* CrMn2Ga [Fm-3m]: AM05 (remark: doubtful) volume per atom 11.3 Å³ per atom
* AsAu2PSe8 [No. 5]: DFT (LDA) volume per atom 24.4 Å³ per atom
* HgPSb [No. 8], -1.6% [010] uniaxial strain: r2SCAN+D3(BJ) volume per atom 28.1 Å³ per atom
* BiSbV2O8 [P2], +4.5% biaxial strain in the (100) plane: PET-OMat-S (machine-learned potential) volume per atom 19.8 Å³ per atom
* Cs2KCl3 [P-3m1]: DFT-PBEsol volume per atom 37.3 Å³ per atom
* NbTa2Mo3 [Amm2]: DFT-PBEsol volume per atom 16.3 Å³ per atom
* CCoCrFeGa [No. 47]: DFT-PBEsol volume per atom 10.5 Å³ per atom
* OsSi2 [Fm-3m]: SCAN volume per atom 15.0 Å³ per atom
* GaAl3P2As2 [Pmm2], at 6 GPa: PET-MAD-S 1.6 (machine-learned potential) volume per atom 20.2 Å³ per atom
* Cu4Ni [No. 87], (001) biaxial strain, ε = +1.2%: DFT-r2SCAN volume per atom 11.3 Å³ per atom
* Ga5N2P3 [No. 160]: DFT-HSE06 volume per atom 16.6 Å³ per atom
* Si-III, (110) biaxial strain, ε = +1.5%: SCC-DFTB (tight binding) volume per atom 18.9 Å³ per atom; vs experimental value: unstrained Si (Ia-3): volume = 18.26 Å³/atom (diffraction)
* Zr2HfIn3 [P4/mmm]: WC volume per atom 21.3 Å³ per atom
* stannite CdCu2Se4Sn, +4.5% [001] uniaxial strain: r2SCAN+D3(BJ)+SOC volume per atom 24.3 Å³ per atom; vs experimental value: unstrained CdCu2Se4Sn (I-42m): volume = 24.26 Å³/atom (diffraction)
* GePt10Si [No. 2]: HSE12 volume per atom 15.2 Å³ per atom
* HgSeTe3Zn3 [No. 160]: PET-MAD-S 1.6 (machine-learned potential) volume per atom 28.7 Å³ per atom
* Mg2NiSc2 [No. 139]: DFT-r2SCAN volume per atom 20.1 Å³ per atom
* AgAsSe [No. 62]: PET-OMAD-S (machine-learned potential) volume per atom 25.0 Å³ per atom
* CdHg3STe3 [No. 38]: HISS volume per atom 32.1 Å³ per atom
* CdMg2Te4Zn [No. 25]: DFT-HSE06 volume per atom 32.8 Å³ per atom
* BiCsF6Rb2 [No. 146], (0001) biaxial strain, ε = +0.5%: HSEsol volume per atom 23.1 Å³ per atom
* Au2Cs3P2Rb [No. 6]: PBEsol+D3(BJ) volume per atom 29.5 Å³ per atom
* Cd2MgTe3 [No. 36], -1.5% [001] uniaxial strain: DFT-r2SCAN volume per atom 34.6 Å³ per atom
* KNO2 [No. 44]: r2SCAN+D3(BJ) volume per atom 18.0 Å³ per atom; vs experimental value: KNO2 (Cm): volume = 18.41 Å³/atom (diffraction)